Simulation summary

silver dichloride (AgCl₂) (No. 12) by r2SCAN+rVV10 → mean atomic volume 23.9 Å^3/atom
chromium dioxide (CrO₂) (No. 62) by r2SCAN+U+rVV10 → mean atomic volume 10.2 Å^3/atom [expt.: CrO2 (P42/mnm): volume 9.50 Å³/atom (diffraction)]
hydrophilite (calcium chloride) by r²SCAN → mean atomic volume 28.1 Å^3/atom [expt.: volume 28.09 Å³/atom (diffraction)]
β-brass (CuZn) (Pm-3m) by r2SCAN+rVV10 → mean atomic volume 12.3 Å^3/atom [expt.: volume 12.77 Å³/atom (diffraction)]
In₆Cu₆Na (No. 71) by r²SCAN → mean atomic volume 17.4 Å^3/atom
AuCaSrN (No. 63) by r²SCAN → mean atomic volume 21.6 Å^3/atom
LaAl3O6 (C2/c) by HSE06 → mean atomic volume 13.1 Å^3/atom
CuInSnSe4 (I-4) by r²SCAN → mean atomic volume 27.1 Å^3/atom
In₂AsS (No. 123) by r2SCAN+rVV10 → mean atomic volume 22.1 Å^3/atom
D019 Ir₃W (No. 194) by r²SCAN → mean atomic volume 14.4 Å^3/atom [expt.: volume 14.35 Å³/atom (diffraction)]
Zn₂CdMgTe₄ (No. 82) by r²SCAN → mean atomic volume 31.4 Å^3/atom
GaIrV₆ (No. 200) by r²SCAN → mean atomic volume 13.4 Å^3/atom
Ga₂Mg₄Ba (No. 65) by r²SCAN → mean atomic volume 24.9 Å^3/atom
Ca2Ga2GeO7 (P21) by r2SCAN+rVV10 → mean atomic volume 13.3 Å^3/atom
CuLaSi (No. 194) by r²SCAN → mean atomic volume 21.5 Å^3/atom [expt.: volume 21.41 Å³/atom (diffraction)]
ZrNb3C4 (R-3m) by r²SCAN → mean atomic volume 11.7 Å^3/atom
LuInO3 (P63cm) by r²SCAN → mean atomic volume 13.5 Å^3/atom
Ga₂SiTe (No. 115) by r2SCAN+rVV10 → mean atomic volume 25.4 Å^3/atom
Ca₃Si₂As₄ (No. 14) by HSE06 → mean atomic volume 23.8 Å^3/atom [expt.: volume 23.92 Å³/atom (diffraction)]
Mg₅SrSi₂ (No. 71) by r2SCAN+rVV10 → mean atomic volume 22.9 Å^3/atom
HgZr (No. 123) by r²SCAN → mean atomic volume 21.4 Å^3/atom [expt.: volume 20.65 Å³/atom (diffraction)]
Co₆MnTi₅ (No. 65) by r²SCAN → mean atomic volume 13.1 Å^3/atom
Zn₃CuNi₄ (No. 123) by r²SCAN → mean atomic volume 11.4 Å^3/atom
Er₂BaO₄ (No. 62) by HSE06 → mean atomic volume 15.1 Å^3/atom